{"formula": "triclinic C18H14O2S2", "sg": "P-1", "case": "1 GPa", "xc": "r²SCAN+D3(BJ)", "cell parameter a [Å]": 3.689, "unit-cell parameter b [Å]": 9.680, "lattice constant c [Å]": 10.39, "volumetric mass density [g cm⁻³]": 1.577, "average nearest-neighbor distance [Å]": 1.165, "shortest S nearest-neighbour distance [Å]": 1.722}
{"formula": "Sc2RuAu", "sg": "Fm-3m", "xc": "r2SCAN", "cell parameter a [Å]": 6.573, "volumetric mass density [g cm⁻³]": 9.073, "average nearest-neighbor distance [Å]": 2.846}
{"formula": "trigonal BaPb2Te3", "sg": "P-3m1", "case": "biaxially strained by -0.5% in the (0001) plane", "xc": "HSE06", "cell parameter a [Å]": 4.705, "lattice constant c [Å]": 11.66, "volumetric mass density [g cm⁻³]": 6.942, "average nearest-neighbor distance [Å]": 3.313, "shortest Pb nearest-neighbour distance [Å]": 3.284, "distance from Pb to its farthest first-shell neighbor [Å]": 3.285}
{"formula": "vacancy-ordered double perovskite Rb2SeBr6", "case": "2 GPa", "xc": "HSE06", "cell parameter a [Å]": 10.31, "volumetric mass density [g cm⁻³]": 4.415, "average nearest-neighbor distance [Å]": 2.789, "shortest Rb nearest-neighbour distance [Å]": 3.647, "distance from Rb to its farthest first-shell neighbor [Å]": 3.647, "volumetric change [%]": -11.81}
{"formula": "cubic ZrPd2Ga", "sg": "Fm-3m", "xc": "PBEsol", "cell parameter a [Å]": 6.368, "volumetric mass density [g cm⁻³]": 9.615, "average nearest-neighbor distance [Å]": 2.757, "expt.": "a = 6.375 Å (polycrystal, powder XRD)"}
{"formula": "MgSc2Fe", "sg": "P4/mmm", "case": "-1% biaxial strain in the (001) plane", "xc": "r2SCAN", "cell parameter a [Å]": 3.121, "lattice constant c [Å]": 7.838, "volumetric mass density [g cm⁻³]": 3.700, "average nearest-neighbor distance [Å]": 2.776, "shortest Sc nearest-neighbour distance [Å]": 2.660, "distance from Sc to its farthest first-shell neighbor [Å]": 3.285}
{"formula": "orthorhombic CrCu3", "sg": "Pmmn", "case": "biaxially strained by -2% in the (001) plane", "xc": "PBEsol", "cell parameter a [Å]": 4.106, "unit-cell parameter b [Å]": 5.131, "lattice constant c [Å]": 4.508, "volumetric mass density [g cm⁻³]": 8.485, "average nearest-neighbor distance [Å]": 2.516, "shortest Cu nearest-neighbour distance [Å]": 2.505}
{"formula": "orthorhombic TiMo3", "sg": "Immm", "xc": "r2SCAN", "cell parameter a [Å]": 3.163, "unit-cell parameter b [Å]": 4.419, "lattice constant c [Å]": 8.967, "volumetric mass density [g cm⁻³]": 8.896, "average nearest-neighbor distance [Å]": 2.699}
{"formula": "Pd6SbTe2", "sg": "I4mm", "case": "-1% biaxial strain in the (001) plane", "xc": "r2SCAN", "cell parameter a [Å]": 4.083, "lattice constant c [Å]": 20.55, "volumetric mass density [g cm⁻³]": 9.845, "average nearest-neighbor distance [Å]": 2.701, "shortest Sb nearest-neighbour distance [Å]": 2.797, "distance from Sb to its farthest first-shell neighbor [Å]": 2.888}
{"formula": "MgCuAgZn6", "sg": "Cm", "case": "+0.75% biaxial strain in the (010) plane", "xc": "r2SCAN", "cell parameter a [Å]": 8.738, "unit-cell parameter b [Å]": 3.890, "lattice constant c [Å]": 8.232, "volumetric mass density [g cm⁻³]": 7.386, "average nearest-neighbor distance [Å]": 2.665, "shortest Mg nearest-neighbour distance [Å]": 2.736}
{"formula": "tetragonal Cr8Ru", "sg": "I4/mmm", "xc": "r2SCAN", "cell parameter a [Å]": 8.549, "lattice constant c [Å]": 2.845, "volumetric mass density [g cm⁻³]": 8.258, "average nearest-neighbor distance [Å]": 2.411, "shortest Ru nearest-neighbour distance [Å]": 2.529, "distance from Ru to its farthest first-shell neighbor [Å]": 2.866}
{"formula": "Ga4AlAs3Sb2", "sg": "Imm2", "xc": "HSE06", "cell parameter a [Å]": 4.149, "unit-cell parameter b [Å]": 4.150, "lattice constant c [Å]": 29.24, "volumetric mass density [g cm⁻³]": 5.107, "average nearest-neighbor distance [Å]": 2.526, "shortest Al nearest-neighbour distance [Å]": 2.483}
{"formula": "cubic V3W5", "sg": "Im-3m", "xc": "r2SCAN", "cell parameter a [Å]": 6.198, "volumetric mass density [g cm⁻³]": 14.95, "average nearest-neighbor distance [Å]": 2.684, "shortest V nearest-neighbour distance [Å]": 2.684, "distance from V to its farthest first-shell neighbor [Å]": 2.684}
{"formula": "hexagonal YPdGa", "sg": "P-62m", "case": "biaxially strained by -1.6% in the (0001) plane", "xc": "r2SCAN", "cell parameter a [Å]": 7.218, "lattice constant c [Å]": 3.851, "volumetric mass density [g cm⁻³]": 7.598, "average nearest-neighbor distance [Å]": 2.758, "shortest Y nearest-neighbour distance [Å]": 2.910, "distance from Y to its farthest first-shell neighbor [Å]": 3.225}
{"formula": "orthorhombic Ga3Al4N3As4", "sg": "Imm2", "xc": "r2SCAN", "cell parameter a [Å]": 3.633, "unit-cell parameter b [Å]": 3.662, "lattice constant c [Å]": 35.56, "volumetric mass density [g cm⁻³]": 4.624, "average nearest-neighbor distance [Å]": 2.160, "shortest Al nearest-neighbour distance [Å]": 2.010}
{"formula": "orthorhombic Ba4NiAgO8", "sg": "Cmmm", "case": "uniaxial strain ∥ [100]: -2%", "xc": "r2SCAN", "cell parameter a [Å]": 5.638, "unit-cell parameter b [Å]": 13.06, "lattice constant c [Å]": 5.797, "volumetric mass density [g cm⁻³]": 6.564, "average nearest-neighbor distance [Å]": 2.162, "shortest Ba nearest-neighbour distance [Å]": 2.646}
{"formula": "monoclinic Zn3CdHgSeTe4", "sg": "Pm", "case": "uniaxial strain ∥ [010]: +1.5%", "xc": "r2SCAN", "cell parameter a [Å]": 7.559, "unit-cell parameter b [Å]": 4.457, "lattice constant c [Å]": 18.06, "volumetric mass density [g cm⁻³]": 6.052, "average nearest-neighbor distance [Å]": 2.642, "shortest Hg nearest-neighbour distance [Å]": 2.787}
{"formula": "monoclinic Hf5TiRh8In2", "sg": "P2/m", "case": "biaxially strained by -2.4% in the (100) plane", "xc": "r2SCAN", "cell parameter a [Å]": 8.079, "unit-cell parameter b [Å]": 4.401, "lattice constant c [Å]": 7.860, "volumetric mass density [g cm⁻³]": 12.47, "average nearest-neighbor distance [Å]": 2.646, "shortest In nearest-neighbour distance [Å]": 2.748}
{"formula": "monoclinic Rh4Ni3", "sg": "Cm", "case": "5 GPa", "xc": "r2SCAN", "cell parameter a [Å]": 8.259, "unit-cell parameter b [Å]": 3.651, "lattice constant c [Å]": 5.790, "volumetric mass density [g cm⁻³]": 11.29, "average nearest-neighbor distance [Å]": 2.543, "shortest Ni nearest-neighbour distance [Å]": 2.518}
{"formula": "monoclinic Pd2AlSn", "sg": "P2_1/c", "case": "uniaxial strain ∥ [001]: -0.8%", "xc": "r2SCAN", "cell parameter a [Å]": 7.058, "unit-cell parameter b [Å]": 6.630, "lattice constant c [Å]": 5.924, "volumetric mass density [g cm⁻³]": 8.591, "average nearest-neighbor distance [Å]": 2.558, "shortest Al nearest-neighbour distance [Å]": 2.512}
{"formula": "tetragonal LiAgGa2Se4", "sg": "I-4", "xc": "HSE06", "cell parameter a [Å]": 5.956, "lattice constant c [Å]": 10.95, "volumetric mass density [g cm⁻³]": 4.874, "average nearest-neighbor distance [Å]": 2.468}
{"formula": "orthorhombic Co2Au3In2Bi", "sg": "Pmm2", "case": "12 GPa", "xc": "PBEsol", "cell parameter a [Å]": 4.258, "unit-cell parameter b [Å]": 6.107, "lattice constant c [Å]": 5.035, "volumetric mass density [g cm⁻³]": 14.55, "average nearest-neighbor distance [Å]": 2.695, "shortest Au nearest-neighbour distance [Å]": 2.715}
{"formula": "trigonal Nb3S2Te4", "sg": "P3m1", "xc": "rev-vdW-DF2", "cell parameter a [Å]": 3.519, "lattice constant c [Å]": 20.50, "volumetric mass density [g cm⁻³]": 6.445, "average nearest-neighbor distance [Å]": 2.701}
{"formula": "monoclinic SeOCl2", "sg": "P2_1/m", "xc": "r²SCAN+D3(BJ)", "cell parameter a [Å]": 4.230, "unit-cell parameter b [Å]": 10.58, "lattice constant c [Å]": 4.385, "volumetric mass density [g cm⁻³]": 2.812, "average nearest-neighbor distance [Å]": 1.926, "∠(a, c) of the conventional cell [°]": 93.61}